DFT results

hexagonal lanthanum oxysulfide, (0001) biaxial strain, ε_∥ = +2.4%, ε_⊥ = 0 by DFT (LDA) -> calculated lowest direct bandgap 2.948 eV
wurtzite aluminum nitride, +4.5% (0001) biaxial strain by DFT (PBE) -> calculated lowest direct bandgap 3.183 eV [measured: unstrained AlN (adamantine, P63mc): band gap 6.2 eV (300 K)]
stishovite (silica) by GW (G₀W₀@PBEsol) -> calculated lowest direct bandgap 8.254 eV [measured: optical gap 8.75 eV (single crystal, 290 K, optical absorption threshold)]
wurtzite silicon carbide by PBE+D4 -> calculated lowest direct bandgap 3.980 eV [measured: SiC (cubic, F-43m): smallest direct gap 6.0 eV (300 K)]
cesium bismuthide (Cs3Bi) in Fm-3m, No. 225 by GLLB-SC -> calculated lowest direct bandgap 2.405 eV
delafossite CuRhO2 in R-3m, -0.8% biaxial strain in the (0001) plane by DFT (PBEsol) -> calculated lowest direct bandgap 0.890 eV
AlBNP in P3m1, No. 156, under 8 GPa pressure by WC -> calculated lowest direct bandgap 1.399 eV
ordered Ge0.125Si0.875 in P-4m2, No. 115 by PBE0@PBE -> calculated lowest direct bandgap 1.818 eV